PBE run on ZrMo2Cr [P2/m] finished: formation energy from the elements = 0.17 eV/atom
PET-OMat-S (machine-learned potential) run on FeCoPtNi [Pmmm], -1% biaxial strain in the (001) plane finished: mean atomic volume = 12.3 Å^3/atom
PBE run on double perovskite La2CrFeO6 [No. 148] (remark: not the ground state) finished: total magnetic moment per atom = 0.76 μB/atom
PBE+D3(BJ) run on MoPI [No. 187], under an applied pressure of 1.5 GPa finished: a = 3.335 Å, length of lattice vector c = 12.12 Å, density = 7.219 g/cm³, average nearest-neighbour interatomic distance = 2.604 Å, smallest first-neighbour distance of molybdenum = 2.426 Å, longest Mo–X distance (X = first-shell neighbor) = 2.782 Å
optB88-vdW run on ordered In0.5Ga0.5AlO3 [No. 146], [11-20] axis strained uniaxially by +3% (remark: doubtful) finished: hole eff. mass (directional harmonic avg.) = 1.694 m₀
PBEsol run on SrSe [Fm-3m], +2.4% shear strain between [001] and [110] finished: hole eff. mass (directional harmonic avg.) = 0.394 m₀
PET-MAD-S 1.6 (machine-learned potential) run on Al3B5As8 [No. 8] (remark: without LO-TO splitting) finished: highest optical phonon frequency at Γ = 730 cm^-1
r²SCAN run on NiCo2Si6 [No. 164] finished: formation energy from the elements = -0.43 eV/atom
PET-OMat-S (machine-learned potential) run on MnFe3Co2Ni2 [No. 69] (remark: without LO-TO splitting) finished: highest optical phonon frequency at Γ = 297 cm^-1
PET-OMat-S (machine-learned potential) run on MoSiC2 [P3m1], +2.4% biaxial strain in the (0001) plane finished: E_strained − E_unstrained = 12.97 meV/atom, mean in-plane stress (negative in compression) = 6.562 GPa
PET-OMat-S (machine-learned potential) run on ordered Ge0.3Si0.7 [No. 160] finished: elastic stiffness constant C44 = 51.09 GPa, Poisson's ratio (Voigt–Reuss–Hill average) = 0.205, calculated Vickers hardness (empirical relation) = 8.559 GPa, longitudinal sound velocity v_l (polycrystalline) = 6.877 km s⁻¹, v_t (polycrystal) = 4.187 km s⁻¹, θ_D from elastic constants = 496.9 K
SevenNet-0 (machine-learned potential) run on Al2B3N3P2 [No. 8] finished: mean atomic volume = 9.9 Å^3/atom
MACE-MPA-0 (machine-learned potential) run on ordered In0.2Ga0.8As [No. 160] finished: mean atomic volume = 24.9 Å^3/atom
RPBE run on Ga2S2Se [No. 164], under an applied pressure of 1 GPa finished: DOS near E_F (about ±0.2 eV) = 0.396 states/eV per atom
PBE run on HfMoZr2Te8, isolated sheet finished: spin polarisation in the vicinity of the Fermi level = 33.13 %, maximum spin magnetic moment on a single atom = 0.869 μB
MACE-MPA-0 (machine-learned potential) run on face-centered cubic platinum finished: longitudinal sound velocity v_l (polycrystalline) = 3.913 km s⁻¹, v_t (polycrystal) = 1.544 km s⁻¹, θ_D from elastic constants = 207.9 K [experiment: longitudinal speed of sound = 3.96 km/s (polycrystal, 293 K), transverse speed of sound = 1.76 km/s (polycrystal), Debye temperature = 234 K (0 K)]
PBE run on 4H-ZnS [P63mc], -4.5% biaxial strain in the (0001) plane (remark: without LO-TO splitting) finished: highest optical phonon frequency at Γ = 347 cm^-1 [experiment: unstrained ZnS (F-43m): highest zone-centre phonon = 277 cm⁻¹ (Raman scattering at room temperature)]
PBEsol run on YPb3 [No. 221] (remark: doubtful) finished: intraband plasma frequency ω_p (isotropic average) = 6.827 eV
PET-OMAD-S+D3(BJ) (machine-learned potential) run on In2GaSb2As [No. 44] finished: mean atomic volume = 29.2 Å^3/atom
MACE-MPA-0 (machine-learned potential) run on GaScO3 [R-3c] finished: shear modulus (VRH average) = 65.36 GPa, E_Hill = 168.9 GPa, elastic stiffness constant C11 = 282.3 GPa, elastic stiffness constant C12 = 136.3 GPa, elastic stiffness constant C13 = 80.32 GPa, elastic stiffness constant C33 = 149.2 GPa
LAK run on ordered Hf0.5Zr0.5O2 [No. 166] finished: computed minimum vertical band gap = 4.248 eV
PBEsol run on TaWCo6 [No. 123], biaxially strained by -2.4% in the (001) plane finished: strain perpendicular to the (001) plane = 2.267 %
PET-OMat-S (machine-learned potential) run on K6SbPTe8 [No. 38] finished: formation energy from the elements = -0.64 eV/atom
PET-OMat-S (machine-learned potential) run on magnesium silicon diphosphide [No. 156], at the lattice parameters of MgSiAs2 (remark: without LO-TO splitting) finished: highest optical phonon frequency at Γ = 465 cm^-1